DFT results

When a Cu atom occupying a Ni lattice site (Cu$_\text{Ni}$) (site 2 of 2) in T′-La$_4$Ni$_3$O$_8$ (on 1 of 6 sublattice sites) is calculated with r²SCAN, the length of lattice vector a is 3.964 Å, the cell parameter along the c axis is 26.12 Å, the ⟨d$_{NN}$⟩ (dopant site, 4-fold coordination) is 2.039 Å and the relative change in mean atomic volume is 0.313 %. When La$_4$Pt (space group I4/m, tetragonal) is calculated with r²SCAN, the length of lattice vector a is 9.298 Å and the cell parameter along the c axis is 3.792 Å. We ran r²SCAN on a Mn atom occupying a Cu lattice site (Mn$_\text{Cu}$) (next to 6 Co and 6 Cu) in Co$_3$Ag$_3$Cu$_2$ (space group R3m, rhombohedral) (Mn doping level: 12.5%) and found that its length of lattice vector a is 2.684 Å, its cell parameter along the c axis is 52.56 Å, its ⟨d$_{NN}$⟩ (dopant site, 12-fold coordination) is 2.622 Å and its relative change in mean atomic volume is 0.692 %. We ran r²SCAN on Sb substituting for As (site 1 of 2) in B5N3As2 (space group Cm) (1 in 6) and found that its length of lattice vector a is 9.632 Å, its cell parameter along the b axis is 2.927 Å, its cell parameter along the c axis is 7.225 Å, its ⟨d$_{NN}$⟩ (dopant site, 4-fold coordination) is 2.112 Å and its relative change in mean atomic volume is 2.742 %. When a C atom occupying a N lattice site (C$_\text{N}$) (next to 2 Hf, 2 Ti and 2 Zr) in HfZr$_2$TiN$_2$ (space group Amm2, orthorhombic) (on 1 of 8 sublattice sites) is calculated with r²SCAN, the length of lattice vector a is 3.236 Å, the cell parameter along the b axis is 7.689 Å, the cell parameter along the c axis is 7.275 Å, the ⟨d$_{NN}$⟩ (dopant site, 6-fold coordination) is 2.237 Å and the relative change in mean atomic volume is 0.726 %. When an As atom occupying a Si lattice site (As$_\text{Si}$) (site 3 of 3) in Ca$_2$RhPt$_3$Si$_4$ (space group C222, orthorhombic) (on 1 of 12 sublattice sites) is calculated with r²SCAN, the length of lattice vector a is 5.805 Å, the cell parameter along the b axis is 5.811 Å, the cell parameter along the c axis is 10.18 Å, the ⟨d$_{NN}$⟩ (dopant site, 5-fold coordination) is 2.550 Å and the relative change in mean atomic volume is 0.726 %. We ran PBEsol on MgCuMn$_3$O$_8$ (space group C2/m, monoclinic) (remark: doubtful) and found that its length of lattice vector a is 9.605 Å, its cell parameter along the b axis is 5.669 Å and its cell parameter along the c axis is 5.629 Å. We ran r²SCAN+D3(BJ) on a N atom occupying a S lattice site (N$_\text{S}$) (site 2 of 5) in Hf$_2$TaS$_5$Te (space group P1, triclinic) (on 1 of 20 sublattice sites) (remark: doubtful: the cells may differ in a second way, such as a distortion that only some of them made, so their differences needn't come from the stated change) and found that its length of lattice vector a is 3.574 Å, its cell parameter along the b axis is 6.209 Å, its cell parameter along the c axis is 9.538 Å and its relative change in mean atomic volume is 0.775 %. When Cu2ZnGeTe4 (space group I-42m) is calculated with r²SCAN, the length of lattice vector a is 6.035 Å and the cell parameter along the c axis is 11.96 Å. As measured, it has a = 5.999, c = 11.918 Å (powder X-ray diffraction). We ran r²SCAN on a Mn atom occupying a Cd lattice site (Mn$_\text{Cd}$) (next to 4 Se) in MgCd$_4$S$_3$Se$_2$ (space group Cm, monoclinic) (on 1 of 12 sublattice sites) and found that its length of lattice vector a is 7.244 Å, its cell parameter along the b axis is 4.182 Å, its cell parameter along the c axis is 17.29 Å, its ⟨d$_{NN}$⟩ (dopant site, 4-fold coordination) is 2.520 Å and its relative change in mean atomic volume is -0.928 %. We ran r²SCAN on a Cl atom occupying a S lattice site (Cl$_\text{S}$) in MgCdSSe (space group Pmc2$_1$, orthorhombic) (on 1 of 8 sublattice sites) and found that its length of lattice vector a is 4.238 Å, its cell parameter along the b axis is 7.257 Å, its cell parameter along the c axis is 6.823 Å, its ⟨d$_{NN}$⟩ (dopant site, 4-fold coordination) is 2.724 Å and its relative change in mean atomic volume is 2.045 %. When Hf2TaSe4Te2 (space group P3m1) is calculated with r²SCAN+D3(BJ), the length of lattice vector a is 3.732 Å and the cell parameter along the c axis is 19.28 Å. We ran r²SCAN on a Ga atom occupying a Ge lattice site (Ga$_\text{Ge}$) in kesterite Ag$_2$ZnGeSe$_4$ (on 1 of 5 sublattice sites) and found that its length of lattice vector a is 5.994 Å, its cell parameter along the c axis is 11.02 Å, its ⟨d$_{NN}$⟩ (dopant site, 4-fold coordination) is 2.413 Å and its relative change in mean atomic volume is -0.290 %. We ran r²SCAN on AlBNP (space group P3m1) and found that its length of lattice vector a is 3.157 Å and its cell parameter along the c axis is 5.305 Å. We ran PBEsol on Co2Ni2GeSi3 (space group Pm) and found that its length of lattice vector a is 5.209 Å, its cell parameter along the b axis is 3.169 Å and its cell parameter along the c axis is 5.775 Å. When a Ge atom occupying a W lattice site (Ge$_\text{W}$) in scheelite-type BaWO$_4$ (space group I4$_1$/a, tetragonal) (Ge doping level: 12.5%) is calculated with r²SCAN, the length of lattice vector a is 5.635 Å, the cell parameter along the c axis is 12.70 Å, the ⟨d$_{NN}$⟩ (dopant site, 4-fold coordination) is 1.757 Å and the relative change in mean atomic volume is -0.168 %. We ran r²SCAN on a Pt atom occupying a Pd lattice site (Pt$_\text{Pd}$) in LaPdP (space group P6$_3$/mmc, hexagonal) (on 1 of 8 sublattice sites) and found that its length of lattice vector a is 4.274 Å, its cell parameter along the c axis is 8.017 Å, its ⟨d$_{NN}$⟩ (dopant site, 3-fold coordination) is 2.457 Å and its relative change in mean atomic volume is 0.027 %. When a Sr atom occupying a La lattice site (Sr$_\text{La}$) in LaGa$_2$Al$_2$ (space group I4/mmm, tetragonal) (on 1 of 9 sublattice sites) is calculated with r²SCAN, the length of lattice vector a is 4.291 Å, the cell parameter along the c axis is 11.05 Å, the ⟨d$_{NN}$⟩ (dopant site, 16-fold coordination) is 3.407 Å and the relative change in mean atomic volume is 0.340 %. We ran HSE06 on La$_2$Hf$_3$O$_9$ (space group I23, cubic) and found that its length of lattice vector a is 9.432 Å. We ran r²SCAN on a Zn atom occupying a W lattice site (Zn$_\text{W}$) in monoclinic wolframite-type CuWO$_4$ (space group P2/c, monoclinic) (on 1 of 4 sublattice sites) (remark: not the ground state) and found that its length of lattice vector a is 4.521 Å, its cell parameter along the b axis is 5.397 Å, its cell parameter along the c axis is 5.185 Å, its ⟨d$_{NN}$⟩ (dopant site, 6-fold coordination) is 2.135 Å and its relative change in mean atomic volume is -3.439 %. We ran r²SCAN+D3(BJ) on WMoSSe$_3$ (space group P2$_1$/m, monoclinic) and found that its length of lattice vector a is 5.657 Å, its cell parameter along the b axis is 3.269 Å, its cell parameter along the c axis is 12.92 Å, its density is 7.627 g/cm³, its average nearest-neighbor distance is 2.463 Å and its β (conventional cell) is 90.45 deg. When MgSn2 (space group C2/m) is calculated with r²SCAN, the length of lattice vector a is 10.47 Å, the cell parameter along the b axis is 3.289 Å, the cell parameter along the c axis is 9.731 Å, the density is 5.747 g/cm³, the average nearest-neighbor distance is 3.042 Å and the β (conventional cell) is 115.5 deg. When a Ta atom occupying a vanadium lattice site (Ta$_\text{V}$) in Ca$_2$VN$_3$ (space group Cmc2$_1$, orthorhombic) (on 1 of 6 sublattice sites) is calculated with HSE06, the length of lattice vector a is 11.02 Å, the cell parameter along the b axis is 6.431 Å, the cell parameter along the c axis is 5.146 Å, the ⟨d$_{NN}$⟩ (dopant site, 4-fold coordination) is 1.932 Å and the relative change in mean atomic volume is 1.446 %. We ran r²SCAN on a Si atom occupying an O lattice site (Si$_\text{O}$) in tetragonal BaO$_2$ (space group I4/mmm, tetragonal) (on 1 of 16 sublattice sites) and found that its length of lattice vector a is 3.878 Å, its cell parameter along the c axis is 7.087 Å, its avg. dopant–NN distance is 1.654 Å and its relative change in mean atomic volume is 7.059 %. We ran r²SCAN+D3(BJ) on a Cd atom occupying a Sb lattice site (Cd$_\text{Sb}$) in Sb$_2$STe$_2$ (space group R$\bar{3}$m, rhombohedral) (on 1 of 14 sublattice sites) and found that its length of lattice vector a is 4.140 Å, its cell parameter along the c axis is 29.82 Å, its ⟨d$_{NN}$⟩ (dopant site, 6-fold coordination) is 2.887 Å and its relative change in mean atomic volume is -0.936 %. When PbZnSeTe (space group P2/m, monoclinic) is calculated with r²SCAN, the length of lattice vector a is 7.200 Å, the cell parameter along the b axis is 4.204 Å, the cell parameter along the c axis is 7.354 Å, the density is 7.527 g/cm³, the average nearest-neighbor distance is 2.853 Å and the average distance between Zn and its 6 nearest neighbours is 2.834 Å. We ran r²SCAN on Ir$_5$CuAl$_4$ (space group P4/mmm, tetragonal) and found that its length of lattice vector a is 2.985 Å, its cell parameter along the c axis is 14.92 Å, its density is 14.15 g/cm³, its average nearest-neighbor distance is 2.555 Å and its closest atom–atom distance is 2.524 Å. We ran r²SCAN on a Zn atom occupying a Ni lattice site (Zn$_\text{Ni}$) in Pd$_4$NiCuSn$_2$ (space group Pmmm, orthorhombic) (on 1 of 4 sublattice sites) and found that its length of lattice vector a is 3.965 Å, its cell parameter along the b axis is 4.005 Å, its cell parameter along the c axis is 7.699 Å, its ⟨d$_{NN}$⟩ (dopant site, 12-fold coordination) is 2.759 Å and its relative change in mean atomic volume is 1.156 %. We ran r²SCAN on SrNi$_4$Sn$_2$ (space group I4/mcm, tetragonal) and found that its length of lattice vector a is 7.835 Å, its cell parameter along the c axis is 7.726 Å, its density is 7.840 g/cm³, its average nearest-neighbor distance is 2.611 Å and its closest atom–atom distance is 2.493 Å. In the lab, it shows a = 7.892, c = 7.748 Å (cell quoted from ICSD entry 418131). When zinc-blende InP (space group F$\bar{4}$3m, cubic) is calculated with PBEsol, the length of lattice vector a is 5.878 Å. In the lab, it shows a = 5.87 Å (300 K). We ran r²SCAN on Zr$_{10}$AlSn$_5$ (space group Amm2, orthorhombic) (widely separated impurity pair) and found that its length of lattice vector a is 11.58 Å, its cell parameter along the b axis is 14.65 Å, its cell parameter along the c axis is 8.485 Å and its minimum Al–Al separation is 5.789 Å. We ran r²SCAN on a Sn atom occupying a Ga lattice site (Sn$_\text{Ga}$) (site 5 of 5) in Ga$_5$AlAsSb$_5$ (space group Pm, monoclinic) (on 1 of 20 sublattice sites) and found that its length of lattice vector a is 7.469 Å, its cell parameter along the b axis is 4.315 Å, its cell parameter along the c axis is 10.54 Å, its ⟨d$_{NN}$⟩ (dopant site, 4-fold coordination) is 2.785 Å and its relative change in mean atomic volume is 1.510 %.